First-principles data

Within r2SCAN, Ir7CoRe2 (P4/nmm, no. 129) is found to have a cell volume per atom of 14 Å^3/atom. Measurements on CoC2N2H8(C2O4) (C2/m) find a volume of 8.70 Å³/atom (120 K, diffraction). CoC2N2H8(C2O4) (C2/m) was studied in r2SCAN+rVV10, where its cell volume per atom equals 8 Å^3/atom. Within r2SCAN, LiNiF3 (Pnma) is found to have an energy of the lowest non-ferromagnetic order relative to the ferromagnetic state of -32 meV per magnetic atom. SrBaI3 (Cmc2_1, no. 36) was studied in HSE06, where its calculated band gap equals 0.9 eV. WNi2MgN4 (I4/mmm, no. 139) was studied in r2SCAN, where its magnetic moment equals 0.0 μB/atom. Cr3N2 (I4/mmm, no. 139) (NM calculation) was studied in PBE, where its density ρ equals 6.81 g/cm3, its cohesive energy of the solid equals 4.90 eV per atom and its density of states at the Fermi level equals 0.90 per eV per atom. NaH6AsO6 (R3, no. 146) was studied in r2SCAN+rVV10, where its magnetic moment equals 0.0 μB/atom. Rh4BaP12 (Im-3, no. 204) was studied in PBE, where its density ρ equals 5.61 g/cm3, its E_compound − E_competing phases equals 32 meV/atom, its cohesive energy of the solid equals 4.57 eV per atom and its density of states at the Fermi level equals 0.44 per eV per atom. Within HSEsol, Cs2GeI2Br4 (Cmmm) is found to have a calculated smallest valence-to-conduction band separation at the same k-point of 1.05 eV, a calculated SOC-corrected band gap of 0.94 eV, a density ρ of 4.60 g/cm3 and an E_compound − E_competing phases of 20 meV/atom. ordered CuGa0.5Al0.5Se2 (I-42m, no. 121) was studied in HSE06, where its calculated smallest valence-to-conduction band separation at the same k-point equals 1.37 eV. Within r2SCAN, ThLaSi2 (Amm2, no. 38) is found to have a cell volume per atom of 25 Å^3/atom. PdRb2Se6 (P-4, no. 81) was studied in r2SCAN+rVV10, where its density ρ equals 4.59 g/cm3, its E_compound − E_competing phases equals 86 meV/atom and its cohesive energy of the solid equals 3.05 eV per atom. Mg2Cr3MoO8 (R-3m) was studied in r2SCAN, where its maximum local moment m_max equals 2.40 μ_B, its μ_0M_s equals 0.47 T and its energy of the lowest non-ferromagnetic order relative to the ferromagnetic state equals -117 meV per magnetic atom. AcOI (P4/nmm, no. 129) was studied in PBE, where its cell volume per atom equals 32 Å^3/atom. Within r2SCAN, Be8NiB (R3m, no. 160) is found to have a density ρ of 3.02 g/cm3, a cohesive energy of the solid of 4.09 eV per atom and a density of states at the Fermi level of 0.18 per eV per atom. Within r2SCAN+U, Tc2OsCrBa4O12 (P4/mmm, no. 123) is found to have a magnetic moment of 0.0 μB/atom.